According to the RPA on formation and cohesion (on PBEsol's orbitals), potassium tin bromide (KSn2Br5) [#140] has an atomisation energy per atom within the random phase approximation (RPA) of 2.67 eV per atom.
According to the RPA on formation and cohesion (on PBEsol's orbitals), Heusler Li2CaSn has an atomisation energy per atom within the random phase approximation (RPA) of 2.43 eV per atom.
At the the RPA on formation and cohesion (on PBEsol's orbitals) level, FeAs2 [Pnnm] shows an atomisation energy per atom within the random phase approximation (RPA) of 3.53 eV per atom.
At the the RPA on formation and cohesion (on PBEsol's orbitals) level, B32 LiIn shows an atomisation energy per atom within the random phase approximation (RPA) of 2.21 eV per atom.
According to the RPA on formation and cohesion (on PBEsol's orbitals), Zr2CAs [#194] has an atomisation energy per atom within the random phase approximation (RPA) of 6.56 eV per atom.
According to the RPA on formation and cohesion (on PBEsol's orbitals), FeSi-type CoSi has an atomisation energy per atom within the random phase approximation (RPA) of 4.82 eV per atom.
According to the RPA on formation and cohesion (on PBEsol's orbitals), sodium tin phosphide (NaSnP) [#186] has an atomisation energy per atom within the random phase approximation (RPA) of 2.89 eV per atom.
At the the RPA on formation and cohesion (on PBE's orbitals) level, rhodium hydride (Rh3H8) [#139] shows an atomisation energy per atom within the random phase approximation (RPA) of 3.08 eV per atom and an E_f (RPA) of 0.11 eV per atom.
According to the RPA on formation and cohesion (on PBEsol's orbitals), TiSb2 [I4/mcm] has an atomisation energy per atom within the random phase approximation (RPA) of 3.74 eV per atom.
According to the RPA on formation and cohesion (on PBEsol's orbitals), barium gold arsenide (Ba2AuAs) [#166] has an atomisation energy per atom within the random phase approximation (RPA) of 3.42 eV per atom.
At the the RPA on formation and cohesion (on PBEsol's orbitals) level, titanium arsenide (TiAs) [#194] shows an atomisation energy per atom within the random phase approximation (RPA) of 4.57 eV per atom.
At the the RPA on formation and cohesion (on PBEsol's orbitals) level, SrZrN2 [R-3m] shows an atomisation energy per atom within the random phase approximation (RPA) of 5.72 eV per atom.
According to the RPA on formation and cohesion (on PBEsol's orbitals), the Rh-Sn compound RhSn [#194] has an atomisation energy per atom within the random phase approximation (RPA) of 4.76 eV per atom.
At the the RPA on formation and cohesion (on PBEsol's orbitals) level, B2 MgAu [Pm-3m] shows an atomisation energy per atom within the random phase approximation (RPA) of 2.89 eV per atom and an E_f (RPA) of -0.59 eV per atom.
At the the RPA on formation and cohesion (on PBEsol's orbitals) level, Ti2SnB [R-3m] shows an atomisation energy per atom within the random phase approximation (RPA) of 4.91 eV per atom.
At the the RPA on formation and cohesion (on PBEsol's orbitals) level, the Ag-Au-Cd compound AgAuCd2 [#225] shows an atomisation energy per atom within the random phase approximation (RPA) of 2.11 eV per atom and an E_f (RPA) of -0.16 eV per atom.
At the the RPA on formation and cohesion (on PBEsol's orbitals) level, titanium aluminum silicide (TiAl2Si) [#139] shows an atomisation energy per atom within the random phase approximation (RPA) of 4.14 eV per atom.
At the the RPA on formation and cohesion (on PBEsol's orbitals) level, the Ba-Al-Sn compound Ba3Al2Sn2 [#71] shows an atomisation energy per atom within the random phase approximation (RPA) of 3.18 eV per atom.
According to the RPA on formation and cohesion (on PBEsol's orbitals), 2H-AlN has an atomisation energy per atom within the random phase approximation (RPA) of 5.56 eV per atom and an E_f (RPA) of -1.55 eV per atom. Experiment gives it a cohesive energy of 5.85 eV per atom (with the zero-point energy taken out) and a formation enthalpy of -318 kJ/mol (298 K, Kubaschewski thermochemical tables).
According to the RPA on formation and cohesion (on PBEsol's orbitals), the Ba-In-Sn compound BaInSn [#187] has an atomisation energy per atom within the random phase approximation (RPA) of 3.02 eV per atom.
At the the RPA on formation and cohesion (on PBEsol's orbitals) level, osmium beryllium silicide (OsBe4Si) [#216] shows an atomisation energy per atom within the random phase approximation (RPA) of 4.52 eV per atom and an E_f (RPA) of -0.32 eV per atom.
At the the RPA on formation and cohesion (on PBEsol's orbitals) level, CaSnO3 [Pnma] shows an atomisation energy per atom within the random phase approximation (RPA) of 4.85 eV per atom.
According to the RPA on formation and cohesion (on PBEsol's orbitals), the Rh-Ti-Al compound Rh2TiAl [#225] has an atomisation energy per atom within the random phase approximation (RPA) of 5.59 eV per atom.
According to the RPA on formation and cohesion (on PBE's orbitals), Li3BN2 [P21/c] has an atomisation energy per atom within the random phase approximation (RPA) of 4.17 eV per atom and an E_f (RPA) of -0.91 eV per atom. Experimentally, Li3BN2 (phase not stated) has a formation enthalpy of -534.5 kJ/mol (298 K, oxide melt solution calorimetry).